## orthorhombic PtBiSe [Pmn2_1, orthorhombic]
PET-MAD-S 1.6 (machine-learned potential) results
bulk modulus B: 90 GPa

## Hf2AuAg [Pmma]
r²SCAN results
N(E) within ~0.2 eV of EF: 0.476 states/eV per atom

## trigonal Rb2AlF6 [P-3m1, trigonal], at 15 GPa
PBEsol results
volume per atom: 11.9 A^3/atom

## rhombohedral Te (tellurium) [R-3, rhombohedral], at 1.5 GPa
HSE06+D3 results
a-axis length: 12.13 Å
cell length c: 4.582 Å
mass density: 6.533 g/cm^3
average nearest-neighbour interatomic distance: 2.804 Å
average nearest-neighbor distance at the 2-coordinate Te site: 2.804 Å
experiment: Te (rhombic (as listed), metallic) at ambient pressure: density = 6.25 g/cm³

## Pb2FeBiO6 [Fm-3m], on the lattice of Ba2FeBiO6
PBEsol results
magnetization M: 0.30 μB/atom

## rhombohedral Hf2Ni3Cu3 [R32, rhombohedral]
TPSS results
N(E) within ~0.2 eV of EF: 0.441 states/eV per atom

## tetragonal B4P3As [I-42m, tetragonal], -1% uniaxial strain along [001]
HSE06 results
calculated VBM–CBM gap: 1.74 eV

## trigonal Zn2Hg2STe3 [P3m1, trigonal]
MACE-MPA-0+D3(BJ) (machine-learned potential) results
remark: without LO-TO splitting
highest Γ-point phonon frequency: 259 1/cm

## tetragonal Al3N2As [I-4m2, tetragonal], -0.75% biaxial strain in the (001) plane
r²SCAN results
calculated VBM–CBM gap: 0.00 eV

## monoclinic Cd3Mg3TeS3Se2 [Cm, monoclinic]
r²SCAN results
mass density: 4.092 g/cm^3
average nearest-neighbour interatomic distance: 2.530 Å
a-axis length: 18.39 Å
b: 4.246 Å
cell length c: 8.466 Å
lattice angle β of the conventional cell: 103.5 degrees

## triclinic C18H10Cl2O2S2 [P-1, triclinic], at 8 GPa
r2SCAN+D3(BJ) results
volume per atom: 8.6 A^3/atom
experiment: C18H10Cl2O2S2 (P-1) at ambient pressure: volume = 11.20 Å³/atom (130 K, diffraction)

## monoclinic ZrNbSn2S8 [Pm, monoclinic]
MS0 results
N(E) within ~0.4 eV of EF: 0.205 states/eV per atom